Calculated properties

brookite (O2Ti), (010) surface plane, 4.6 Å film by PBE+U -> calculated smallest valence-to-conduction band gap at the same k-point 3.849 eV; vs measured: bulk O2Ti (brookite, Pbca): band gap = 3.2 eV (approximate)
BiClSe in Pnma, No. 62, (001) surface plane, 7.5 Å film by DFT (PBEsol) -> VBM depth below vacuum 5.97 eV
B2 MoW, (110) surface plane, 17.8 Å film by DFT (r2SCAN) -> ⟨dNN⟩ 2.700 Å, slab thickness d between the centres of the outermost atoms 15.54 Å, shortest interatomic contact 2.646 Å
CrMgO4V in Imma, No. 74, neutral Cr on the vanadium site (Cr_{V}), 28-atom cell by optB88-vdW -> net μ_spin per cell 3 μB, largest local spin magnetic moment μ_spin 2.651 μB
GePbSi in Cm, No. 8 by DFT (r2SCAN) -> density 6.286 g/cm³, ⟨dNN⟩ 2.493 Å, unit-cell parameter a 14.02 Å, unit cell dimension b 4.232 Å, cell parameter along the c axis 12.15 Å, lattice parameter β (conventional cell) 115.5 °
Ge3SiSn2 in P3m1, No. 156, In-on-Sn substitution (In_{Sn}) (site 2 of 2), 25% In by DFT (PBEsol) -> unit-cell parameter a 4.149 Å, cell parameter along the c axis 10.44 Å, average distance from the impurity site to the 4 nearest atoms 2.639 Å, change in average atomic volume -0.396 %
In6AlGaSe8 in P-42m by DFT (r2SCAN) (remark: doubtful: it includes the strain energy of another functional's geometry) -> E_form -0.61 eV/atom
antiperovskite Ca3GeN by PET-OMat-S (machine-learned potential) -> cell volume per atom 22.4 A^3/atom; vs measured: volume = 21.53 Å³/atom (diffraction)
MoNbReS8W in Pmm2, No. 25 by GFN1-xTB (tight binding) (remark: doubtful: it relaxed to a cell whose proportions differ from the given one's by over 8%) -> near-Fermi-level density of states (DOS, window half-width ≈ 0.4 eV) 0.499 states/eV per atom, frequency of the highest optical mode at Γ in the computed cell 399.4 cm-1
CuO in P63mc, Cl substituting for O, 1 in 18 by MACE-MPA-0 (machine-learned potential) -> energy of substitution 0.37 eV
α-AgAlO2, (11-20) surface plane, 8.7 Å film by PET-MAD-S 1.6 (machine-learned potential) -> surface energy σ 1.36 J/m2
In2N4ScY in Cm, No. 8, (010) surface plane, 6.6 Å film by DFT (PBEsol) -> VBM depth below vacuum 4.13 eV